First-principles data

silicon dioxide (P6₄22), biaxial ε_∥ = -3.6%, (112̄0) plane by PBE0@PBE -> calculated smallest direct gap 8.512 eV [measured: unstrained SiO2 (P42/mnm): optical gap = 8.75 eV (single crystal, 290 K, optical absorption threshold)]
calcium digermanide (P6/mmm), using the EuGe₂ cell parameters by PBE -> density of states within about 0.2 eV of the Fermi level 0.386 states/eV per atom, mean Fermi velocity 7.794 10⁵ m/s
HgTiNSb (P3m1) by PBE (remark: doubtful) -> lattice constant a 4.322 Å, lattice constant c 6.004 Å
BSnN₂Cl (I4̄m2) by r²SCAN -> calculated band gap 1.42 eV